Calculated properties

Rb2Na2SeTe (P4mm, #99), using the K2Na2SeTe cell parameters by AM05 → calculated smallest direct gap 2.120 eV
LiIn4F5 (I4/m, #87) by HSE06 → calculated smallest direct gap 1.284 eV
Zn2Cd3SSe4 (Imm2) by HSE06 → calculated smallest direct gap 1.948 eV
Pb2Sn2Se2STe (Cm, #8) by HSE06 → calculated smallest direct gap 0.540 eV
HgBe3S2Se2 (Pmm2, #25) by GW (G0W0 from r2SCAN) → calculated smallest direct gap 2.750 eV
Cd2SeTe (I-42d, #122) by PBEsol+D3(BJ) → calculated smallest direct gap 0.466 eV
GaAl3AsSb3 (R3m, #160), +1.5% uniaxial strain parallel to [1-100] by PBEsol0 → calculated smallest direct gap 1.369 eV
CuCdGaS3 (Cm, #8) by PBE0 → calculated smallest direct gap 2.114 eV
SrSiN2 (I-42d) by evGW0@PBEsol → calculated smallest direct gap 5.070 eV [measured: SrSiN2 (P21/c): band gap = 4.2 eV (powder, diffuse reflectance)]
chalcopyrite AgGaSe2, +2.4% uniaxial strain parallel to [110] by DD-r2SCANH → calculated smallest direct gap 1.564 eV [measured: unstrained AgGaSe2 (I-42d): band gap = 1.83 eV]
Be2CuInS4 (I-42m, #121), using the Be2CuGaS4 cell parameters by evGW0@PBEsol → calculated smallest direct gap 3.093 eV
Al2PSb (I-42d, #122) by HSE06 → calculated smallest direct gap 1.810 eV
NaCl (Cmcm, #63), using the InCl cell parameters by HSE06@PBE → calculated smallest direct gap 5.266 eV [measured: unstrained NaCl (Fm-3m): band gap = 8.9 eV]
Cu2GeS2Te (Imm2, #44), -1% uniaxial strain parallel to [010] by HSE06 → calculated smallest direct gap 1.315 eV, energy relative to the unstrained cell 0.636 meV/atom, uniaxial stress, positive in tension -0.967 GPa
CsK3Te2 (P-4m2, #115), using the CsK3Se2 cell parameters by B1WC → calculated smallest direct gap 3.250 eV
Li7O2Cl3 (I4/mmm) by HSE06 → calculated smallest direct gap 6.811 eV